Crystal  Space group  System  Method  Result  measured
tetragonal CGe3  #115  -  OFR2  average volume per atom 16.9 Å^3/atom  -
Ga4N3P  P3m1  -  DFT-PBEsol  average volume per atom 13.3 Å^3/atom  -
Cd3Zn2Se3Te2  Cm  -  HISS  average volume per atom 28.4 Å^3/atom  -
tetragonal Al4AsS3  #139  -  SevenNet-0 (machine-learned potential)  average volume per atom 16.8 Å^3/atom  -
monoclinic Mo2WRu3Ni6  #12  -  DFT-HSE06  average volume per atom 12.3 Å^3/atom  -
Mg2Sb2O7  C2/m  -  MACE-MPA-0 (machine-learned potential)  arithmetic mean of the Voigt and Reuss shear moduli 36.06 GPa; aggregate Young's modulus Y (VRH) 94.60 GPa; νH 0.312; vL (polycrystal) 5.527 km s⁻¹; shear sound speed (polycrystalline) 2.891 km s⁻¹; Debye temperature ΘD from the average sound velocity 398.2 K  -
tetragonal Sc4HfZrCo6  #139  -  MACE-MPA-0 (machine-learned potential)  bulk elastic modulus 122 GPa  -
orthorhombic LaCeIr2Ga6  #38  +2% biaxial strain in the (001) plane, other dimensions held  SOGGA  density of states within about 0.2 eV of the Fermi energy 1.015 states/eV per atom; ΔE vs. the undeformed cell 9.403 meV atom⁻¹; average of the two in-plane principal stresses (tension taken as positive) 3.826 GPa  -
burnt lime (CaO)  -  -1.6% uniaxial strain along [110]  DFT-r2SCAN  average volume per atom 13.7 Å^3/atom  unstrained CaO (Fm-3m): volume = 13.92 Å³/atom (298 K, diffraction)
tetragonal IrAlO4  #109  -  DFT-r2SCAN  average volume per atom 9.7 Å^3/atom  -
tetragonal Cs2KOBr  #123  -  DFT-r2SCAN  conduction-band effective mass 0.40 mₑ  -
Pb7S2Se3Te2  R3m  -  DFT-HSE06  conduction-band effective mass 0.49 mₑ  -
Ag2InBSe4  I-4  -  PET-OMat-S (machine-learned potential)  average volume per atom 24.1 Å^3/atom  -
Ba3Sr3Te2Se4  C2  -  DFT-PBEsol  bulk elastic modulus 39 GPa  -
monoclinic AlGaSTe2  #9  -  optB88-vdW  calculated band gap 1.77 eV  -
monoclinic Zr3NbSi4  #6  -  DFT-r2SCAN  E_f -0.88 eV per atom  -